Crystal; Symmetry; System; Functional; Remark; Result; experiment
SnGe4Si7; P3m1, no. 156; -; HISS; -; "calculated smallest direct gap 0.937 eV; hole eff. mass (directional harmonic avg.) 0.208 m0"; -
Si5C3; R3m, no. 160; -1% uniaxial strain along [0001]; r2SCAN; without LO-TO splitting; highest phonon wavenumber at q = 0 (without LO–TO splitting) 826 cm^-1; -
BaGaSiF; P4/nmm, no. 129; -; PBEsol; doubtful; near-Fermi-level density of states (DOS, window half-width ≈ 0.2 eV) 0.113 states/eV per atom; -
HgInAlTe4; I-4, no. 82; -; r2SCAN; -; lowest ω_opt(Γ) (< 0 if imaginary) 39.77 cm^-1; -
SrInF6; Fm-3m, no. 225; -; PBEsol; -; volume per atom 22.3 A^3/atom; -
Zr4HfRu; P4/mmm, no. 123; -; r2SCAN; -; electrical resistivity at 300 K 40.4 μΩ cm; -
NbWMoC3; Cm, no. 8; -; HSEsol; -; near-Fermi-level density of states (DOS, window half-width ≈ 0.2 eV) 0.412 states/eV per atom; -
delafossite CuInO2; R-3m, no. 166; -; PBE0; -; volume per atom 13.7 A^3/atom; volume 13.60 Å³/atom (diffraction)